DFT results

At the r2SCAN level, MgBa$_{3}$Ge$_{2}$O$_{8}$ (space group P$\bar{3}$) shows a first-order pressure coefficient of the electronic gap of 57.6 meV/GPa, a calculated band gap volume deformation potential of -5.27 eV, a calculated change in the smallest direct energy gap per unit volumetric strain of -5.14 eV and a bulk modulus (K) of 91.5 GPa.
According to r2SCAN+rVV10, C$_{8}$H$_{8}$N$_{2}$O$_{3}$ (space group P$\bar{1}$) has a first-order pressure coefficient of the electronic gap of -151 meV/GPa, a calculated band gap volume deformation potential of 2.02 eV, a calculated change in the smallest direct energy gap per unit volumetric strain of 1.55 eV and a bulk modulus (K) of 13.4 GPa.
At the r2SCAN+rVV10 level, K$_{4}$(CO$_{3}$)$_{2}$·3H$_{2}$O (space group C2/c) shows a first-order pressure coefficient of the electronic gap of 117 meV/GPa, a calculated band gap volume deformation potential of -4.40 eV, a calculated change in the smallest direct energy gap per unit volumetric strain of -4.98 eV and a bulk modulus (K) of 37.5 GPa.
At the r2SCAN level, Mg2HfSnO6 (space group R3) shows a first-order pressure coefficient of the electronic gap of 40.1 meV/GPa, a calculated band gap volume deformation potential of -7.01 eV, a calculated change in the smallest direct energy gap per unit volumetric strain of -6.58 eV and a bulk modulus (K) of 175 GPa.
According to r2SCAN, CsMgPO4 (space group P21/c) has a first-order pressure coefficient of the electronic gap of 152 meV/GPa, a calculated band gap volume deformation potential of -5.93 eV, a calculated change in the smallest direct energy gap per unit volumetric strain of -6.16 eV and a bulk modulus (K) of 39.0 GPa.
At the r2SCAN level, V$_{2}$Zn$_{2}$BaO$_{8}$ (space group P$\bar{3}$) shows a first-order pressure coefficient of the electronic gap of 5.1 meV/GPa, a calculated band gap volume deformation potential of -0.37 eV, a calculated change in the smallest direct energy gap per unit volumetric strain of -0.30 eV and a bulk modulus (K) of 72.4 GPa.
According to r2SCAN+U, YMO (space group P6$_{3}$cm) has a first-order pressure coefficient of the electronic gap of 11.0 meV/GPa, a calculated band gap volume deformation potential of -1.78 eV, a calculated change in the smallest direct energy gap per unit volumetric strain of -1.78 eV, a normalized volume derivative of the magnetic moment, (V/M)(dM/dV) of 0.29 and a bulk modulus (K) of 162 GPa.
According to r2SCAN, zircon-type yttrium orthophosphate has a first-order pressure coefficient of the electronic gap of 32.8 meV/GPa, a calculated band gap volume deformation potential of -4.76 eV, a calculated change in the smallest direct energy gap per unit volumetric strain of -5.59 eV and a bulk modulus (K) of 145 GPa. Experimentally, YPO4 (I41/amd) has a bulk modulus of 149 GPa (zircon, 300 K, synchrotron powder XRD).
At the r2SCAN+U level, cerium scandium borate (space group R32) shows a first-order pressure coefficient of the electronic gap of -0.1 meV/GPa, a calculated band gap volume deformation potential of 0.02 eV, a calculated change in the smallest direct energy gap per unit volumetric strain of -0.01 eV, a normalized volume derivative of the magnetic moment, (V/M)(dM/dV) of 0.03 and a bulk modulus (K) of 154 GPa.
At the r2SCAN level, BaH$_{2}$SiP$_{4}$O$_{14}$ (space group P$\bar{1}$) shows a first-order pressure coefficient of the electronic gap of 69.7 meV/GPa, a calculated band gap volume deformation potential of -3.55 eV, a calculated change in the smallest direct energy gap per unit volumetric strain of -3.55 eV and a bulk modulus (K) of 51.0 GPa.
According to r2SCAN, YAu2(SO4)4 (space group C2/m) has a first-order pressure coefficient of the electronic gap of -1.8 meV/GPa, a calculated band gap volume deformation potential of 0.07 eV, a calculated change in the smallest direct energy gap per unit volumetric strain of 0.20 eV and a bulk modulus (K) of 37.6 GPa.
According to r2SCAN, Sr2SnS3F2 (space group Pnma) has a first-order pressure coefficient of the electronic gap of -1.5 meV/GPa, a calculated band gap volume deformation potential of 0.07 eV, a calculated change in the smallest direct energy gap per unit volumetric strain of 0.07 eV and a bulk modulus (K) of 49.7 GPa.